First-principles data

InAl2P3 (space group P3m1), (11-20) surface, 6.0 Å film; DFT (r2SCAN); calculated minimum direct energy gap 0.897 eV
Mo1 Nb1 (space group P2/m, No. 10), (100)-oriented surface, 9.3 Å slab; DFT (PBEsol); E_surf 3.07 J/m^2
F4 Pb1 Sr1 (space group R-3m, No. 166); SevenNet-0 (machine-learned potential); formation enthalpy -3.15 eV atom⁻¹
Al3 Cu2 (space group P-3m1, No. 164), (0001)-oriented surface, 10.1 Å slab; PBEsol+D3(BJ); mean density of states in a window of roughly ±0.2 eV centred on E_F 0.414 states/eV per atom
CuFeOSe (space group P3m1); DFT (r2SCAN) (remark: not the ground state); calculated band-gap energy 0.00 eV
Ge1 Si1 W1 (space group I4mm, No. 107), (110)-oriented surface, 6.9 Å slab; rev-vdW-DF2; mean density of states in a window of roughly ±0.2 eV centred on E_F 0.616 states/eV per atom
NbSiAs (space group P4/nmm), neutral Nb vacancy, 24-atom cell, from the pure elements; LAK (remark: doubtful: it includes the strain energy of another functional's geometry); ΔE_f 3.93 eV
Sn2GePb (space group P3m1), (11-20) surface, 9.0 Å film; DFT (LDA) (remark: doubtful: it includes the strain energy of another functional's geometry); E_surf 0.47 J/m^2
Ga2 In1 N6 Sc3 (space group Cm, No. 8), Si_In center, 1 out of 4; DFT (LDA) (remark: doubtful: it includes the strain energy of another functional's geometry); energy of substitution -1.20 eV
Ge1 O4 Si1 (space group P2_1, No. 4); HSE06@PBE; calculated max. energy gap near E_F 6.104 eV; calculated HOMO-LUMO gap 6.104 eV
Pb5 S4 Se2 Sn1 (space group Cmmm, No. 65); DFT (PBEsol); isotropic shear modulus μ (Hill approximation) 30.71 GPa; Young's modulus (Voigt–Reuss–Hill average) 78.35 GPa; maximum zone-centre vibrational frequency of the computational cell 193.7 cm-1; alloy formation enthalpy from the I4/mmm parent compounds Pb3S2Se and Sn3S2Se -1.973 meV/atom; Poisson's ratio from the Hill-averaged bulk and shear moduli 0.276; v_L (polycrystal) 3.611 km s⁻¹
Pd1 Pt1 Si2 (space group Pmn2_1, No. 31), (100)-oriented surface, 3.5 Å slab; DFT (PBE) (remark: doubtful: it includes the strain energy of another functional's geometry); E_surf 1.16 J/m^2
Mn1 Sb1 (space group P6_3/mmc, No. 194); DFT (PBEsol); mean density of states in a window of roughly ±0.4 eV centred on E_F 0.812 states/eV per atom; spin polarisation of the electronic states near the Fermi level -29.21 %; largest local magnetic moment (spin contribution) 2.904 Bohr magnetons [observed: ordered moment = 3.3 μB (NiAs type, powder, for Mn, 293 K, magnetic form factor extrapolated to zero scattering vector, neutron diffraction)]
NiAs-type AlAs (space group P6_3/mmc, No. 194), (11-20)-oriented surface, 9.4 Å slab; DFT (PBE); mean density of states in a window of roughly ±0.4 eV centred on E_F 0.253 states/eV per atom
Hf1 Pt1 S1 Se3 (space group Cm, No. 8); PBE+D3(BJ); lowest zone-center optical phonon frequency (negative if imaginary) 70.95 cm-1
Mn1 S2 (space group Pa-3, No. 205), (001)-oriented surface, 5.4 Å slab; DFT (PBE) (remark: doubtful: so small a gap may close between the k-points); calculated band-gap energy 0.02 eV
Al1 Sb1 (space group F-43m, No. 216), (110)-oriented surface, 13.2 Å slab; HSE06@PBE; electron affinity χ 3.87 eV [observed: electron affinity = 3.65 eV (single crystal, (110) face, photoelectric threshold minus gap)]
cubic SrTiO3 (space group Pm-3m), neutral Sr vacancy, 35-atom cell; DFT (PBE) (remark: doubtful); net magnetic moment of the simulation cell (spin only) 1.993 Bohr magnetons
C1 Cr1 Mo1 N1 (space group P-6m2, No. 187); DFT (PBEsol); formation enthalpy -0.36 eV atom⁻¹
alpha-TiNBr (space group Pmmn, No. 59), neutral H_i center, cell size N_atoms = 24; PBE+D3(BJ); largest displacement of a host atom 0.198 Å
Ge1 Sn1 (space group P6_3mc, No. 186), neutral V_Ge center, cell size N_atoms = 36; DFT (PBEsol); average outward breathing displacement of the defect's nearest neighbours -0.421 Å; largest displacement of a host atom 0.474 Å
S (space group Pm-3m, No. 221), (11-20)-oriented surface, 8.9 Å slab; PBEsol+D3(BJ); WF 5.07 eV [observed: S (Fddd): work function = 5.4 eV]
NaO2, (010) film, about 8 Å thick, with S for the outermost O; DFT (r2SCAN) (remark: doubtful); mean density of states in a window of roughly ±0.2 eV centred on E_F 0.547 states/eV per atom
PbSnO2 (space group P4mm); HSE06@PBE; calculated band-gap energy 1.23 eV
Al1 Ga3 O6 (space group Cm, No. 8), neutral V_Ga center (site 1 of 3), cell size N_atoms = 30; HSE06+D3(BJ)-ATM; calculated max. energy gap near E_F 2.996 eV; calculated HOMO-LUMO gap 0.721 eV; net magnetic moment of the simulation cell (spin only) 3 Bohr magnetons; largest local magnetic moment (spin contribution) 0.677 Bohr magnetons [observed: Al0.5Ga1.5O3 (alloy, monoclinic beta, C2/m): band gap = 5.15 eV (film, XPS energy loss onset)]
Mg1 Se2 Zn1 (space group P-4m2, No. 115), Fe_Mg center, x_Fe = 25%; rSCAN (remark: doubtful); calculated max. energy gap near E_F 0.727 eV
Ge3 Si5 (space group P-43m, No. 215); PET-OMAD-S (machine-learned potential); isotropic shear modulus μ (Hill approximation) 47.22 GPa; Young's modulus (Voigt–Reuss–Hill average) 118.3 GPa; ΔE_mix vs. Fd-3m Si and Fd-3m Ge 9.930 meV/atom; Poisson's ratio from the Hill-averaged bulk and shear moduli 0.252; calculated Vickers hardness (empirical relation) 7.130 GPa; v_L (polycrystal) 6.328 km s⁻¹
Al1 In3 Sb4 (space group P-43m, No. 215); DFT (PBEsol); alloy formation enthalpy from the F-43m parent compounds AlSb and InSb 5.638 meV/atom
Sc2AlN3 (space group Immm), (001) surface, 18.3 Å film; DFT (PBEsol); mean distance to the closest neighbouring atom 2.096 Å; film thickness measured between the outermost atomic centers 16.57 Å; shortest interatomic distance d_min 1.970 Å
Al1 Cu1 (space group R-3m, No. 166), (10-10)-oriented surface, 5.6 Å slab; DFT (PBEsol); WF 4.30 eV
Li1 Na1 Nb1 O6 Ta1 (space group C2, No. 5), neutral Cu_i center, 30-atom supercell, elemental reference states; AM05 (remark: doubtful: it includes the strain energy of another functional's geometry); ΔE_f 2.82 eV
Al1 As2 Ga3 P1 Sb1 (space group Cm, No. 8); HSEsol (remark: doubtful: it includes the strain energy of another functional's geometry); alloy formation enthalpy from the Cm parent compounds Ga4PAs2Sb and Al4PAs2Sb -7.522 meV/atom